Calculated properties

When RbLiTe [P4/nmm] is calculated with PET-OMat-S (machine-learned potential), the lowest q = 0 optical phonon frequency ν_opt (minus sign if imaginary) is 57.11 cm^-1, the κ_l,avg (300 K) is 1.545 W/m·K, the lattice thermal conductivity κ_⊥ (normal to c) at 300 K is 1.882 W/m·K, the c-axis lattice thermal conductivity at 300 K is 0.873 W/m·K and the isotropic average of the lattice thermal conductivity tensor at 300 K in the absence of isotopic disorder is 1.576 W/m·K.

When La3Zn2Ge [P4/mmm] is calculated with SevenNet-l3i5 (machine-learned potential), the lowest q = 0 optical phonon frequency ν_opt (minus sign if imaginary) is 49.58 cm^-1.

When ordered ZnS0.2Se0.6Te0.2 [R3m] is calculated with r²SCAN, the lowest q = 0 optical phonon frequency ν_opt (minus sign if imaginary) is 35.22 cm^-1.

We ran PBEsol on BaPbLu4O8 [Amm2] (+3% equibiaxial strain in (001)) and found that its lowest q = 0 optical phonon frequency ν_opt (minus sign if imaginary) is 12.16 cm^-1, its mean high-frequency relative permittivity is 4.986 and its directionally averaged long-wavelength refractive index is 2.233.

When PtCu3 [Cmmm] is calculated with EAM (force field) (remark: doubtful: it relaxed to a cell whose proportions differ from the given one's by over 8%), the lowest q = 0 optical phonon frequency ν_opt (minus sign if imaginary) is 84.67 cm^-1.

We ran PBEsol on beta-zinc molybdate (-3% equibiaxial strain in (100)) and found that its lowest q = 0 optical phonon frequency ν_opt (minus sign if imaginary) is 103.0 cm^-1.

We ran rVV10 on NbSe2 [R-3m] and found that its lowest q = 0 optical phonon frequency ν_opt (minus sign if imaginary) is 137.1 cm^-1.

We ran r²SCAN on CdSiO3 [R-3] and found that its lowest q = 0 optical phonon frequency ν_opt (minus sign if imaginary) is 124.0 cm^-1, its κ_l,avg (300 K) is 9.998 W/m·K, its lattice thermal conductivity κ_⊥ (normal to c) at 300 K is 10.72 W/m·K, its c-axis lattice thermal conductivity at 300 K is 8.551 W/m·K and its isotropic average of the lattice thermal conductivity tensor at 300 K in the absence of isotopic disorder is 10.16 W/m·K.

We ran r2SCAN+rVV10 on 2H-tungsten diselenide [P6_3/mmc] (+1.5% equibiaxial strain in (0001)) and found that its lowest q = 0 optical phonon frequency ν_opt (minus sign if imaginary) is 21.51 cm^-1, its κ_l,avg (300 K) is 36.37 W/m·K, its lattice thermal conductivity κ_⊥ (normal to c) at 300 K is 53.29 W/m·K, its c-axis lattice thermal conductivity at 300 K is 2.530 W/m·K and its isotropic average of the lattice thermal conductivity tensor at 300 K in the absence of isotopic disorder is 38.89 W/m·K. As measured, unstrained WSe2 (P63/mmc) has a thermal conductivity of 2.45 W/(m K) (along c, 295 K, time-domain thermoreflectance), a thermal conductivity of 40 W/(m K) (in the basal plane, 295 K, time-domain thermoreflectance) and a thermal conductivity of 2 W/(m K) (along c, bulk).

When Ti2WIn [P4/mmm] is calculated with HSE06, the lowest q = 0 optical phonon frequency ν_opt (minus sign if imaginary) is 122.2 cm^-1.

When TlGaSSe [C2/m] (-1.5% uniaxial strain parallel to [100]) is calculated with r2SCAN+rVV10, the lowest q = 0 optical phonon frequency ν_opt (minus sign if imaginary) is 32.29 cm^-1.

We ran SevenNet-l3i5 (machine-learned potential) on Ge2Sn4Se5Te [P3m1] and found that its lowest q = 0 optical phonon frequency ν_opt (minus sign if imaginary) is 24.23 cm^-1.

When A15 Ta3Au is calculated with r²SCAN, the lowest q = 0 optical phonon frequency ν_opt (minus sign if imaginary) is 76.43 cm^-1.

When Ir2SnPb3 [Pn-3m] is calculated with r²SCAN, the lowest q = 0 optical phonon frequency ν_opt (minus sign if imaginary) is 44.49 cm^-1.

When Pt2Al3 [P-3m1] is calculated with HSE06, the lowest q = 0 optical phonon frequency ν_opt (minus sign if imaginary) is 114.5 cm^-1.

We ran HSE06 on Al4Sn [I4/m] and found that its lowest q = 0 optical phonon frequency ν_opt (minus sign if imaginary) is 111.3 cm^-1.